DFT results

Calculations on InBNP in P3m1 with r2SCAN+D3(BJ)-ATM yield a mean atomic volume of 13.8 Å³/atom. Calculations on In4GaP3Sb2 in R3m with DFT (PBEsol) yield a mean atomic volume of 27.8 Å³/atom. Calculations on Ba3Ti2SnO9 in Cmmm (+1.12% shear strain between [010] and [100]) with mBJ yield a calculated E_gap of 3.10 eV. Calculations on Ir11Ni in P-6m2 (+2.4% uniaxial strain along [1-100]) with DFT (PBE) yield a mean transverse normal strain of -0.611 %. With DFT (PBE), we obtain for Sr2TiPbO6 in P4/mmm a formation energy from the elements of -2.31 eV/atom. With PBE0, we obtain for sodium arsenide (Na3As) in P63/mmc a calculated E_gap of 1.41 eV. Calculations on Pt4S5Se3 in Pm with r2SCAN meta-GGA (remark: doubtful: it includes the strain energy of another functional's geometry) yield a formation energy from the elements of -0.43 eV/atom. Calculations on ferroelectric LN (+1.2% biaxial strain in the (11-20) plane) with HSE06@PBE yield a calculated E_gap of 5.42 eV. Measurements on unstrained LiNbO3 (R3c) find an optical gap of 3.83 eV (optical absorption). With HSE06@PBE, we obtain for AlBNP in P-6m2 a calculated E_gap of 1.31 eV. With DFT (PBEsol), we obtain for Pb3ZrTi2O9 in Cmmm (at 2 GPa) a calculated E_gap of 2.02 eV. With PET-OMat-S+D3(BJ) (machine-learned potential), we obtain for CdTeMoO6 in P-421m (-1.2% biaxial strain in the (001) plane) a mean atomic volume of 14.0 Å³/atom. In the lab, unstrained CdTeMoO6 (P-421m) shows a volume of 14.05 Å³/atom (diffraction). With r2SCAN meta-GGA, we obtain for AuMn in Pm-3m (on the lattice of NiMn) a bulk elastic modulus of 412 GPa. With DFT (PBEsol), we obtain for strontium titanium oxide (SrTiO3) in R3m a ρ of 5.145 g/cm³, a nearest-neighbor distance averaged over all atoms of 2.073 Å, a unit-cell edge length a of 5.511 Å, a c lattice constant of 6.754 Å and an average of the 12 shortest interatomic distances from the Sr site of 2.757 Å. As measured, SrTiO3 (Pm-3m) has a density of 5.1 g/cm³. With PBE+D3(BJ), we obtain for AuSbS2 in C2/m (at 1 GPa) (remark: doubtful) an average Fermi velocity of 8.057 10⁵ m/s. With PBE+U, we obtain for CaLaFe3O7 in Cmm2 a formation energy from the elements of -2.41 eV/atom. Calculations on IrAl2 in P4/mmm (+1% uniaxial strain along [110]) with DFT (PBEsol) yield a unit-cell edge length a of 4.266 Å, a c lattice constant of 2.794 Å, a ρ of 8.039 g/cm³, a nearest-neighbor distance averaged over all atoms of 2.550 Å, a shortest Al–X distance (X in the first shell) of 2.550 Å and a distance from Al to its farthest first-shell neighbor of 3.041 Å. Calculations on Sb3GaAs4 in P3m1 (at 2 GPa) with DFT (PBEsol) yield a mean atomic volume of 27.1 Å³/atom. Calculations on hafnium ditelluride (HfTe2) in Pa-3 with DFT-LDA yield an energy relative to the 1T phase of 297.3 meV/atom. With DFT (PBE), we obtain for Co3BiO8 in R-3m a ρ of 5.773 g/cm³, a nearest-neighbor distance averaged over all atoms of 1.914 Å, a unit-cell edge length a of 5.639 Å, a c lattice constant of 16.10 Å and an average of the 6 shortest interatomic distances from the Co site of 1.886 Å. Calculations on In3PAs2 in Imm2 with DFT-LDA (remark: doubtful) yield a Hill shear modulus of 27.66 GPa, an E_VRH of 72.40 GPa, a Poisson's ratio from the Hill-averaged bulk and shear moduli of 0.309, an empirically estimated Vickers hardness of 4.177 GPa, a longitudinal sound velocity vl (polycrystalline) of 4.284 km s⁻¹ and a S-wave velocity of the polycrystalline material of 2.254 km s⁻¹. With HSE06@PBE, we obtain for ZrGeTe4 in Cmc21 (+2.25% shear strain between [100] and [001]) a calculated minimum direct band gap of 0.779 eV. With DFT (PBEsol), we obtain for Mg2CdO3 in Immm (-1.5% biaxial strain in the (001) plane) a distance from Cd to its farthest first-shell neighbor of 2.325 Å and a (001) out-of-plane strain of 1.032 %. With DFT (PBEsol), we obtain for a 2D slab of silicon phosphide (SiP) (-2% biaxial strain in its plane) (remark: doubtful: the result may have an error that comes from the set-up or the analysis) an effective mass of electrons of 0.35 m₀. Calculations on ZrSi2CGe2 in Imm2 with DFT (PBE) (remark: without LO-TO splitting) yield a highest Γ-point phonon frequency of 788 1/cm.